Simulation summary

r2SCAN meta-GGA run on Sc2B3N5 in I-4m2, tetragonal (remark: doubtful) finished: directionally averaged hole effective mass (harmonic mean) = 1.123 mₑ
DFT (PBEsol) run on Sr2ZrSnO6 in Pmm2, orthorhombic (remark: doubtful) finished: directionally averaged hole effective mass (harmonic mean) = 1.356 mₑ
mBEEF run on Cd2Al3GaS8 in C2, monoclinic (remark: doubtful) finished: directionally averaged hole effective mass (harmonic mean) = 0.997 mₑ
r2SCAN+rVV10+SOC run on Ir2Sn2SeS in Pc, monoclinic, +1.2% biaxial strain in the (010) plane finished: directionally averaged hole effective mass (harmonic mean) = 0.265 mₑ
GFN1-xTB (tight binding) run on 21R-SiC, +2.25% shear strain between [1-100] and [0001] finished: directionally averaged hole effective mass (harmonic mean) = 0.986 mₑ, E_strained − E_unstrained = 2.090 meV per atom, τ_shear = 2.637 GPa; vs measured: unstrained SiC (phase not stated): hole mass 1 m_e (mean value)
r2SCAN meta-GGA run on KGaBiH in P3m1 (remark: doubtful: the gap is so narrow that the bands may be inverted) finished: directionally averaged hole effective mass (harmonic mean) = 0.038 mₑ
DFT (PBEsol) run on InAl2Sb3 in Imm2, orthorhombic finished: directionally averaged hole effective mass (harmonic mean) = 0.131 mₑ
PBEsol+D3(BJ) run on MgBeCd2Te4 in P3m1, trigonal, on the lattice of MgBeZn2Te4 finished: directionally averaged hole effective mass (harmonic mean) = 0.322 mₑ
DFT (PBEsol) run on Al3GaP4S12Se4 in P1, triclinic, -1% biaxial strain in the (001) plane finished: directionally averaged hole effective mass (harmonic mean) = 0.765 mₑ, E_strained − E_unstrained = 0.812 meV per atom, average in-plane stress (tensile positive) = -0.517 GPa
r2SCAN+rVV10 run on WSe2 in P-6m2, hexagonal, +3% biaxial strain in the (0001) plane, other dimensions held finished: directionally averaged hole effective mass (harmonic mean) = 0.810 mₑ, E_strained − E_unstrained = 26.59 meV per atom, average in-plane stress (tensile positive) = 6.338 GPa; vs measured: WSe2 (1H monolayer, P63/mmc): hole mass 0.4 m_e (monolayer, doped, scanning SET compressibility)
rVV10 run on body-centered cubic Ar (remark: doubtful) finished: directionally averaged hole effective mass (harmonic mean) = 2.324 mₑ
mBEEF run on TlInCl6 in C2, monoclinic, -2.4% biaxial strain in the (001) plane (remark: doubtful) finished: directionally averaged hole effective mass (harmonic mean) = 2.385 mₑ
TM run on LaInS2 in R-3m, rhombohedral, at 0.5 GPa finished: directionally averaged hole effective mass (harmonic mean) = 0.374 mₑ
r2SCAN+D3(BJ) run on C2H4N2Se2 in P21/c, monoclinic, at 1 GPa (remark: doubtful) finished: directionally averaged hole effective mass (harmonic mean) = 1.829 mₑ
DFT (PBEsol) run on LaTaN2O in Fmmm, orthorhombic, +1.5% uniaxial strain along [100] finished: directionally averaged hole effective mass (harmonic mean) = 0.299 mₑ, E_strained − E_unstrained = 2.938 meV per atom, uniaxial stress σ (positive in tension) = 4.952 GPa
GLLB-SC run on Al6Te2Se3S in P3m1, trigonal, +1% biaxial strain in the (0001) plane finished: directionally averaged hole effective mass (harmonic mean) = 0.365 mₑ
r2SCAN meta-GGA run on SrSiF6 in R-3, on the lattice of SrGeF6 (remark: doubtful: it relaxed to a cell whose proportions differ from the given one's by over 8%) finished: directionally averaged hole effective mass (harmonic mean) = 7.456 mₑ
r2SCAN+D4 run on C7H5NS5 in P-1, triclinic finished: directionally averaged hole effective mass (harmonic mean) = 1.749 mₑ
r2SCAN+D3(BJ) run on Y2H2FBr3 in P3m1 finished: directionally averaged hole effective mass (harmonic mean) = 1.912 mₑ
MS1 run on RbIBr2 in R-3m, rhombohedral, +2.4% uniaxial strain along [0001], other dimensions held (remark: doubtful) finished: directionally averaged hole effective mass (harmonic mean) = 2.595 mₑ
TASK run on Li2GeF6 in R3, rhombohedral (remark: doubtful) finished: directionally averaged hole effective mass (harmonic mean) = 8.385 mₑ
DFT (PBEsol) run on Na2Pt3O4 in Immm finished: directionally averaged hole effective mass (harmonic mean) = 0.413 mₑ
DFT (PBEsol) run on MgZnO2 in Pmmn, orthorhombic finished: directionally averaged hole effective mass (harmonic mean) = 1.384 mₑ
HSE06 hybrid DFT run on WMoS3Se, freestanding sheet, +2% uniaxial strain in its plane, at right angles to a shortest lattice vector (remark: doubtful) finished: directionally averaged hole effective mass (harmonic mean) = 0.424 mₑ